r2SCAN predicts that CsLiTeBr6 [P312] (remark: doubtful) has a hole conductivity effective mass (directional harmonic mean) of 8.264 m0.
DD-RSH-CAM predicts that GeO2 [P21/c] (on the lattice of TiO2) has a calculated E_gap of 4.24 eV. In the lab, unstrained GeO2 (rutile, P42/mnm) shows a band gap of 4.68 eV.
LDA predicts that AgCuAl2Te4 [I-42m] has a ΘD (elastic) of 221.3 K.
rigid-ion Morse (force field) predicts that cubic ZrBaO₃ (+2% uniaxial strain along [001]) has a V/N of 15.0 Å3/atom. As measured, unstrained ZrBaO3 (Pm-3m) has a volume of 14.73 Å³/atom (diffraction).
PET-MAD-S 1.6+D3(BJ) (machine-learned potential) predicts that HgNO₂ [P2₁/c, #14] (at 1.5 GPa) has a wavenumber of the lowest-lying optical phonon at the Brillouin zone centre (negative if imaginary) of 33.29 1/cm.
r2SCAN+SOC predicts that Tl₂BaTe₄ [Cccm, #66] (remark: doubtful: it includes the strain energy of another functional's geometry) has a heat of formation of -0.73 eV atom⁻¹.
PET-MAD-S 1.6 (machine-learned potential) predicts that GaVO4 [I-4] has a Hill-averaged shear modulus GH of 11.82 GPa, an aggregate Young's modulus Y (VRH) of 25.38 GPa, a C11 of 33.90 GPa, a C12 of -15.89 GPa, a C13 of 5.79 GPa and a C33 of 40.70 GPa.
PBEsol gives ordered KBaAs₀.₇₅P₀.₂₅ [P-43m, #215] a V/N of 37.5 Å3/atom.
r2SCAN+SOC predicts that CuHf₂H₂ [I4/mmm, #139] has a heat of formation of -0.36 eV atom⁻¹.
PBEsol gives MgBaPF [P4/nmm, #129] a V/N of 21.5 Å3/atom.
r2SCAN+SOC predicts that ordered LaZn₁.₅Hg₁.₅Si [C2, #5] has a DOS within ~0.4 eV of EF of 0.270 states/eV per atom and an E_mix (ref. LaZn₃Si and LaHg₃Si, both I4mm) of -19.27 meV per atom.
HSE06 gives AlCo₃W₂ [Cmmm, #65] (remark: without LO-TO splitting) a highest phonon wavenumber at q = 0 (without LO–TO splitting) of 453 1/cm.
MS2 gives V [P6/mmm, #191] a V/N of 13.6 Å3/atom. Experimentally, V (Im-3m) has a volume of 13.89 Å³/atom (diffraction).
r2SCAN+D3(BJ)-ATM predicts that V3S5Se [P3m1] (on the lattice of Mo3S5Se) has a DOS within ~0.2 eV of EF of 0.204 states/eV per atom, a spin polarization near EF of -70.14 % and a maximum local spin moment of 0.983 μB.
r2SCAN gives AlZr₂C [P6₃/mmc, #194] (on the lattice of Ti2AlC) a DOS within ~0.2 eV of EF of 0.605 states/eV per atom.
r2SCAN predicts that AuAg₂RbS₂ [C2/m, #12] has a hole conductivity effective mass (directional harmonic mean) of 0.562 m0.